Simulation summary

Within r2SCANh, RbScTe₂ [R3̄m, no. 166] is found to have a calculated least direct gap of 2.09 eV, a calculated band gap with spin-orbit coupling of 1.33 eV, a density of 4.66 g/cm³ and an energy above competing phases of 8 meV/atom.
yttrium sulfide (Y₂S₃) [Pnma, no. 62] was studied in HSE, where its calculated least direct gap equals 1.60 eV and its calculated band gap with spin-orbit coupling equals 1.55 eV. As measured, Y2S3 (monoclinic, P21/m) has a band gap of 2.58 eV.
Within HSE, copper(II) tantalate (CuTa₂O₆) [P2₁/c, no. 14] is found to have a calculated least direct gap of 3.52 eV, a density of 8.42 g/cm³ and an energy above competing phases of 22 meV/atom.
ordered Mg₀.₅Cd₀.₅S [R3̄m, no. 166] was studied in HSE, where its calculated least direct gap equals 2.64 eV and its calculated band gap with spin-orbit coupling equals 2.40 eV.
BaPbS2 [Amm2] was studied in HSE, where its calculated least direct gap equals 2.81 eV.
wurtzite AlAs [P63mc] was studied in HSE, where its calculated least direct gap equals 2.53 eV and its calculated band gap with spin-orbit coupling equals 2.29 eV. Experimentally, AlAs (F-43m) has a smallest direct gap of 3.02 eV (at room temperature). Experimentally, AlAs (zinc blende, F-43m) has a band gap of 2.2 eV (300 K).
Within HSE, monoclinic GaAlO₃ is found to have a calculated least direct gap of 5.22 eV, a density of 4.88 g/cm³ and an energy above competing phases of 1 meV/atom. When GaAlO3 (alloy, R-3c) is measured, the band gap is 6.45 eV (film, XPS energy-loss onset).
NdBeB₂ON₃ [P31c, no. 159] was studied in r²SCAN (remark: 4f levels left out), where its calculated least direct gap equals 2.50 eV.
Within HSE, Cs2TeSe3 [P213] is found to have a calculated least direct gap of 2.11 eV.
Within HSE, GdY₂Sc₃O₆(O₂)₃ [P1, no. 1] is found to have a calculated least direct gap of 5.56 eV.
La₂ZnO₄ [I4/mmm, no. 139] was studied in HSE, where its calculated least direct gap equals 2.96 eV and its density equals 6.62 g/cm³.
Li₂MgHfO₄ [P2/c, no. 13] was studied in HSE, where its calculated least direct gap equals 6.77 eV.